Calculated properties

polar o-phase HfO2 with Si on 6.25% of cation sites, the dopants occupying neighbouring cation planes one after another, perpendicular to the Pca2_1 c axis, fully relaxed Hf30Si2O64 supercell / HSE (remark: not checked against measurements) / unit-cell edge length a 5.284 Å / unit-cell parameter b 5.018 Å / unit-cell parameter c 5.048 Å
ZrO2:Ge (polar orthorhombic, Pca2_1) with Ge on 3.12% of cation sites and 3.12% of O sites vacant, the vacancies uncompensated, fully relaxed Zr31GeO62 supercell, one special quasi-random structure / GGA-PBEsol (remark: not checked against measurements) / unit-cell edge length a 5.263 Å / unit-cell parameter b 5.045 Å / unit-cell parameter c 5.080 Å
Hf-alloyed SrTiO3 perovskite with 1 Hf on the Ti sublattice per 4 formula units, (110) epitaxial film at a biaxial misfit strain of -2%, P1 phase, pseudocubic axes chosen so that a ≤ b / LDA (remark: not checked against measurements; for one orientation of the dopants) / unit-cell edge length a 3.885 Å / b lattice parameter 3.908 Å / c-axis length 3.825 Å / V/Z 58.03 Å^3 / mean bridging-anion bond angle between neighbouring octahedra 163.8 degrees / maximum angular distortion of the unit cell from 90° 2.1 degrees
rutile (001) TiO2/SnO2 SL, 1 and 3 cation planes in turn, stress-free, space group Cmmm, the ideal rutile cell's axes a ≤ b / r2SCAN+rVV10 (remark: not checked against measurements) / unit-cell edge length a 4.705 Å / b lattice parameter 4.705 Å / c-axis length 3.147 Å / V/Z 34.83 Å^3 / maximum angular distortion of the unit cell from 90° 0.1 degrees
ZrO2 (polar orthorhombic, No. 29) doped with Gd and Ta on 3.12% and 3.12% of the cation sites respectively, fully relaxed Zr30GdTaO64 supercell, one special quasi-random structure / r²SCAN (remark: not checked against measurements) / unit-cell edge length a 5.293 Å / unit-cell parameter b 5.079 Å / unit-cell parameter c 5.105 Å
rutile TiO2 with 1 Ti replaced by B and 1 interstitial hydrogen in a supercell of 8 formula units, lowest-energy config. found, stress = 0, SG P1, ideal rutile axes, a ≤ b / r2SCAN+rVV10 (remark: not checked against measurements) / unit-cell edge length a 4.587 Å / b lattice parameter 4.674 Å / c-axis length 2.913 Å / V/Z 31.22 Å^3 / maximum angular distortion of the unit cell from 90° 0.6 degrees
layered hexagonal (held flat) Al0.83Sc0.17N with Y on 8.33% of the cation sites, stress-free, one quasi-random Al36Sc8Y4N48 cell / GGA-PBEsol (remark: not checked against measurements) / unit-cell edge length a 3.425 Å / unit-cell parameter c 4.304 Å
polar o-ZrO2 with 6.25% of the cations replaced by Cr and 1.56% of the O sites left vacant as compensation, fully relaxed Zr30Cr2O63 supercell, one special quasi-random structure / LDA (remark: not checked against measurements) / unit-cell edge length a 5.199 Å / unit-cell parameter b 5.006 Å / unit-cell parameter c 5.013 Å
Pca2₁ Hf0.5Zr0.5O2, (011) film, equibiaxial strain -2%, one SQS realization, cell contents Hf16Zr16O64 / GGA-PBEsol (remark: not checked against measurements) / unit-cell edge length a 5.137 Å / unit-cell parameter b 5.042 Å / unit-cell parameter c 5.049 Å
polar orthorhombic (space group No. 29) ZrO2 co-substituted with Y (3.12% of cation sites) and Ga (3.12% of cation sites) plus compensating O-site vacancies (1.56% of O sites), fully relaxed Zr30YGaO63 supercell, one special quasi-random structure / r²SCAN (remark: not checked against measurements) / unit-cell edge length a 5.279 Å / unit-cell parameter b 5.079 Å / unit-cell parameter c 5.108 Å
wurtzite AlN co-doped with Ca (8.33% of cation sites) and Zr (8.33% of cation sites), (0001) film, equibiaxial strain 0%, one SQS realization, cell contents Al40Ca4Zr4N48 / GGA-PBEsol (remark: not checked against measurements) / unit-cell edge length a 3.213 Å / unit-cell parameter c 5.047 Å
L21 Ni2TiSn / r²SCAN (remark: the lattice has imaginary phonons at 295 K in one or more functionals) / lattice parameter along the a axis 6.067 Å [experiment: a = 6.095 Å (full-Heusler cubic, powder)]
polar orthorhombic (Pca21) HfO2 with Sc on 3.12% of the cation sites and F on 1.56% of the anion sites, fully relaxed Hf31ScO63F supercell, one special quasi-random structure / r²SCAN (remark: not checked against measurements) / unit-cell edge length a 5.246 Å / unit-cell parameter b 5.030 Å / unit-cell parameter c 5.062 Å
cubic rocksalt (B1) AlN with 6.25% boron substitution on the cation sublattice, fully relaxed Al45B3N48 supercell, one special quasi-random structure / r2SCAN+rVV10 (remark: not checked against measurements) / unit-cell edge length a 4.038 Å
wurtzite Zn0.67Mg0.33O with Na on 4.17% of the cation sites and compensating vacancies on 2.08% of the O sites, stress-free, one quasi-random Zn30Mg16Na2O47 cell / r²SCAN (remark: not checked against measurements) / unit-cell edge length a 3.268 Å / unit-cell parameter c 5.179 Å
TaN (space group P-6m2, No. 187) / r²SCAN / lattice parameter along the a axis 2.940 Å / c-axis length 2.888 Å
Mg2Rh (space group I4/mmm, No. 139) / r²SCAN / lattice parameter along the a axis 3.184 Å / c-axis length 9.988 Å
polar orthorhombic (space group No. 29) HfO2 co-substituted with Y (12.5% of cation sites) and Ce (6.25% of cation sites) plus compensating O-site vacancies (3.12% of O sites), fully relaxed Hf26Y4Ce2O62 supercell, one special quasi-random structure / r²SCAN (remark: the polar phase is strongly distorted) / unit-cell edge length a 5.243 Å / unit-cell parameter b 5.120 Å / unit-cell parameter c 5.134 Å
polar orthorhombic (Pca21) HfO2 with Ca on 3.12% of the cation sites and compensating vacancies on 1.56% of the O sites, (111) film at +2% biaxial strain, one quasi-random Hf31CaO63 cell / r2SCAN+rVV10 (remark: not checked against measurements) / unit-cell edge length a 5.282 Å / unit-cell parameter b 5.065 Å / unit-cell parameter c 5.094 Å
Ca3Pd2 (space group R-3, No. 148) / r²SCAN / a (hexagonal axes) 8.919 Å / c (hexagonal axes) 16.890 Å
NaPt3B (space group P6/mmm) / r²SCAN / lattice parameter along the a axis 5.559 Å / c-axis length 5.523 Å [experiment: a = 5.547, c = 5.504 Å (diffraction)]
anatase-based superlattice with TiO2 and SnO2 layers parallel to the (001) plane, 2 and 2 cation planes in turn, stress-free, space group Pmma, the ideal anatase cell's axes a ≤ b / r2SCAN+rVV10 (remark: not checked against measurements) / unit-cell edge length a 3.835 Å / b lattice parameter 3.900 Å / c-axis length 10.009 Å / V/Z 37.43 Å^3
wurtzite AlN co-doped with Zn (16.7% of cation sites) and Ta (8.33% of cation sites), fully relaxed Al36Zn8Ta4N48 supercell, one special quasi-random structure / r2SCAN+rVV10 (remark: not checked against measurements) / unit-cell edge length a 3.160 Å / unit-cell parameter c 5.041 Å
wurtzite ZnO with Mg on 33.3% of the cation sites, stress-free, one quasi-random Zn32Mg16O48 cell / GGA-PBEsol (remark: not checked against measurements) / unit-cell edge length a 3.245 Å / unit-cell parameter c 5.178 Å